{"formula": "RaSrTe4", "sg": "I422", "xc": "HSE06", "calculated smallest valence-to-conduction band separation at the same k-point [eV]": 1.90}
{"formula": "TlAu(NO2)2", "sg": "P-1", "xc": "r2SCAN", "cell volume per atom [A^3/atom]": 17}
{"formula": "ordered In0.5Ga0.5Te", "sg": "P-6m2", "xc": "r2SCAN", "mass per unit volume [g cm⁻³]": 5.27, "cohesive energy [eV/atom]": 2.89}
{"formula": "NbMoB(111)", "sg": "Cmcm", "xc": "r2SCAN", "surface energy γ [J/m²]": 3.0}
{"formula": "Mn3ReO6", "sg": "Pc", "lab value": "Mn3ReO6 (P21/c): ordered moment 4.5 μB (for Mn, the largest, on the perovskite's A sites, at 10 K, by neutron diffraction, on a powder)", "xc": "r2SCAN", "largest atomic magnetic moment [μB]": 4.02, "volume magnetization μ_0M [T]": 0.00, "min(E_non-FM) − E_FM [meV per magnetic atom]": -53}
{"formula": "Sr3TeS2", "sg": "P63/mmc", "xc": "r2SCAN", "ΔH_f [eV/atom]": -2.3}
{"formula": "Cr2Ni3Ga2B2", "sg": "Cmmm", "xc": "PBE", "cell volume per atom [A^3/atom]": 11}
{"formula": "Hg2PtF6", "sg": "I4/mmm", "xc": "HSE06", "calculated smallest valence-to-conduction band separation at the same k-point [eV]": 2.83, "mass per unit volume [g cm⁻³]": 5.41, "formation energy ΔE_cp relative to the most competing phases [meV per atom]": 82}